Computed values

NbPt2Co in P4/mmm was studied in optB86b-vdW+SOC, where its electronic density of states near the Fermi level (within about 0.2 eV) equals 0.440 states/eV per atom.
C<sub>5</sub>H<sub>13</sub>Cl<sub>3</sub>N<sub>2</sub>Mn in P2<sub>1</sub> was studied in optB88-vdW (remark: doubtful: it includes the strain energy of another functional's geometry), where its ΔE<sub>f</sub> equals -0.47 eV/atom.
Ca<sub>3</sub>PdGa<sub>3</sub>Ge<sub>2</sub> in P-62m (+1% (0001) biaxial strain) was studied in r²SCAN, where its average volume per atom equals 20.6 Å3/atom.
antifluorite Mg<sub>2</sub>Sn was studied in LDA, where its electronic density of states near the Fermi level (within about 0.2 eV) equals 0.073 states/eV per atom.
HfNiAl in P-62m (-1.2% uniaxial strain along [1-100]) was studied in PBEsol (remark: doubtful), where its energy relative to the unstrained structure equals 0.884 meV per atom.
Ba<sub>4</sub>Ge<sub>3</sub>O<sub>10</sub> in I4/mmm was studied in SOGGA11 (remark: doubtful), where its orientationally averaged effective hole mass (harmonic average) equals 1.415 mₑ.
A sheet of GeSeTe (+1% biaxial strain in its plane) was studied in r²SCAN (remark: doubtful), where its WF equals 5.47 eV.
Within WC, P2Ir2O7 in Fd-3m is found to have an electronic density of states near the Fermi level (within about 0.4 eV) of 0.335 states/eV per atom.
ZrTa<sub>2</sub>NiSi<sub>4</sub> in Pmm2 (P = 3 GPa) was studied in PBEsol, where its lattice parameter along the a axis equals 3.763 Å, its unit-cell edge length b equals 6.536 Å, its cell parameter along the c axis equals 4.788 Å, its density equals 8.802 g/cm³, its average nearest-neighbor distance equals 2.447 Å and its mean distance between the zirconium site and the 10 closest atoms equals 2.885 Å.
Within r²SCAN, Sc<sub>4</sub>CoCu<sub>3</sub> in Pmm2 is found to have an electronic density of states near the Fermi level (within about 0.2 eV) of 0.717 states/eV per atom.
Within r2SCAN-L, BaZrTi<sub>2</sub>O<sub>7</sub> in C2 (remark: doubtful) is found to have an orientationally averaged effective hole mass (harmonic average) of 3.166 mₑ.
CaAg6Sn2 in P4/mmm was studied in SCAN+rVV10, where its electronic density of states near the Fermi level (within about 0.2 eV) equals 0.277 states/eV per atom.
C<sub>2</sub>N<sub>2</sub>Se in Pbca (constrained to the C<sub>2</sub>N<sub>2</sub>S lattice) was studied in r2SCAN0, where its calculated minimum direct energy gap equals 5.502 eV.
Within PBEsol+SOC, BaMg<sub>2</sub>LaMn in P4/mmm is found to have a net spin moment of 0.30 μB/atom.
Al<sub>4</sub>CO<sub>4</sub> in Cmc2<sub>1</sub> was studied in r2SCAN+D4, where its average volume per atom equals 12.3 Å3/atom. Experimentally, Al4CO4 (Cmc21) has a volume of 12.46 Å³/atom (diffraction).
Within r²SCAN, MgPt<sub>4</sub>Zn<sub>3</sub> in I4/mmm (-2.4% (100) biaxial strain) is found to have an electronic density of states near the Fermi level (within about 0.2 eV) of 0.198 states/eV per atom, an energy relative to the unstrained structure of 13.62 meV per atom and an avg. in-plane stress (+ = tension) of -6.589 GPa.